First-principles data

Compound  Symmetry  Case  Theory  Remark  Result  measured
CuAu-ordered In₀.₅Ga₀.₅P  -  -  DFT-PBEsol  -  calculated min. direct gap 0.671 eV  In0.5Ga0.5P (alloy, F-43m): band gap = 1.9 eV (295 K)
LiCuBr2  P-4m2  -0.75% biaxial strain in the (001) plane  B3PW91  -  calculated min. direct gap 3.076 eV  -
ZnCd₅S₅Se  No. 156  -  Stillinger-Weber (force field)  -  C44 35.15 GPa; Poisson's ratio ν_H in the Hill approximation 0.253; longitudinal acoustic velocity (polycrystalline average) 4.888 km s⁻¹; polycrystalline transverse sound velocity 2.811 km s⁻¹; Θ_D (elastic) 320.8 K  -
ordered Sn₀.₈Ge₀.₂Se₂  No. 164  uniaxially strained by +1.2% along [11̄00]  PBE+D3(BJ)  -  total energy per atom referenced to zero strain 0.932 meV/atom; applied uniaxial stress (σ > 0 for tension) 1.045 GPa  -
wurtzite gallium arsenide  -  -  SCAN  -  volume 22.8 A^3/atom  GaAs (F-43m): volume = 22.59 Å³/atom (diffraction)
MgCo2O3  P3m1  -  DFT-PBEsol  -  density ρ 4.655 g cm⁻³; avg. NN distance r_NN 1.934 Å; length of lattice vector a 3.196 Å; ⟨d⟩ from the Co site to its 4 NNs 1.938 Å  -
Al3PAsBi  Imm2  -  DFT (LDA)  -  lowest Γ-point phonon frequency excluding acoustic modes (imaginary reported as negative) 58.97 cm⁻¹  -
HfTiO4  Pmmn  -  r2SCAN+rVV10  -  formation enthalpy -3.50 eV per atom  HfTiO4 (orthorhombic alpha-PbO2 type, disordered, Pbcn): formation enthalpy = -2034 kJ/mol (powder, 298 K, oxide-melt solution calorimetry with tabulated oxide enthalpies)
1T-titanium diselenide  -  -  PBE+D3(BJ)  -  density ρ 5.558 g cm⁻³; avg. NN distance r_NN 2.541 Å; length of lattice vector a 3.482 Å; lattice parameter c 5.857 Å; ⟨d⟩ from the Ti site to its 6 NNs 2.541 Å  density = 5.26 g/cm³ (hexagonal), a = 3.54 Å (CdI2 type)
ordered Sn₀.₁₂₅Si₀.₃₇₅Ge₀.₅  No. 38  -  DFT (LDA)  -  volume 22.7 A^3/atom  -
NbAl₂SrO₆  No. 155  -  MACE-MPA-0 (machine-learned potential)  -  volume 10.5 A^3/atom  -
AlBNP  R3m  -  PBE+D3(BJ)  -  ε_s 9.7  -
RhCo  P-6m2  +2.4% biaxial strain in the (10-10) plane  vdW-DF  -  net spin moment 1.30 μB per atom  -
InSbSTe₂  No. 6  -  BLYP  doubtful: the gap is so narrow that the bands may be crossed or inverted  calculated band gap 0.10 eV  -
ordered In₀.₅Ga₀.₅S  No. 187  (0001) in-plane biaxial strain of -1%  PET-OMAD-S+D3(BJ) (machine-learned potential)  -  total energy per atom referenced to zero strain 1.660 meV/atom; mean in-plane stress σ_∥ (positive = tensile) -1.196 GPa  -
rutile cobalt(II) fluoride  -  -  DFT-PBE  -  calculated min. direct gap 0.634 eV  -
ordered Mg₀.₇₅Zn₀.₂₅O  No. 123  uniaxially strained by -3% along [001]  DFT-PBEsol  -  volume 9.3 A^3/atom  -
FeZr₆Te₂  No. 189  (0001) in-plane biaxial strain of +1.5%  DFT-PBE  -  ε_zz (z normal to the (0001) plane) -1.104 %  -
ilmenite-type potassium metaantimonate  -  fixed AgSbO₃ cell  DFT-PBE  -  avg. NN distance r_NN 2.101 Å; ⟨d⟩ from the K site to its 3 NNs 2.499 Å  -
ordered TiSnS₂.₅Se₁.₅  No. 6  uniaxially strained by -1.6% along [100]  r2SCAN+D3(BJ)  -  total energy per atom referenced to zero strain 1.726 meV/atom; applied uniaxial stress (σ > 0 for tension) -1.595 GPa  -
NiPdPt₂Si₄  No. 6  (010)-plane biaxial strain: -1.5%, cell clamped out of plane  DFT (LDA)  -  avg. NN distance r_NN 2.339 Å; shortest bond length from Pt to its first coordination sphere 2.323 Å; longest Pt bond length in the first coordination shell 2.808 Å  -
Sn₂Au₃Pd₃  No. 166  -  DFT-PBE  -  density of states within about 0.2 eV of the Fermi energy 0.408 states/eV per atom  -
CuInSe2  P-4m2  -  DFT-PBEsol  -  lowest Γ-point phonon frequency excluding acoustic modes (imaginary reported as negative) 49.94 cm⁻¹  -
Hf₃S₄Se₂  No. 156  -  DFT (LDA)  doubtful: it includes the strain energy of another functional's geometry  energy per atom referenced to the P3̄m1-ordered phase with 33% unlike pairs -0.092 meV/atom  -
MgCd2Te3  Cmc21  -  PET-OMat-S (machine-learned potential)  -  volume 35.7 A^3/atom  -
CoAs3  Im-3  on the lattice of CoP3  DFT-PBE  -  avg. NN distance r_NN 2.187 Å; ⟨d⟩ from the As site to its 4 NNs 2.296 Å  -
ordered AlTe₀.₅S₀.₅  No. 166  -  SCAN  -  density of states within about 0.2 eV of the Fermi energy 0.448 states/eV per atom; mean magnitude of the group velocity on the Fermi surface 7.496 10⁵ m/s  -
Mo₂WSi₆  No. 21  (010) in-plane biaxial strain of +1%  DFT-PBEsol  -  total energy per atom referenced to zero strain 4.153 meV/atom; mean in-plane stress σ_∥ (positive = tensile) 5.058 GPa  -
lead zirconate  No. 38  uniaxial [010] strain of +1.5%, laterally clamped  PET-OMat-S (machine-learned potential)  -  total energy per atom referenced to zero strain 2.334 meV/atom; applied uniaxial stress (σ > 0 for tension) 3.233 GPa  -
rock-salt TiN  Fm-3m  -  DFT-PBEsol  -  density of states within about 0.2 eV of the Fermi energy 0.404 states/eV per atom; mean magnitude of the group velocity on the Fermi surface 7.331 10⁵ m/s  -
BaNa₂Si₄  No. 46  -  r2SCAN+D4  -  calculated band gap 1.27 eV  -
CuBaF₄  No. 36  -  DFT-PBEsol  -  density of states within about 0.4 eV of the Fermi energy 0.324 states/eV per atom  -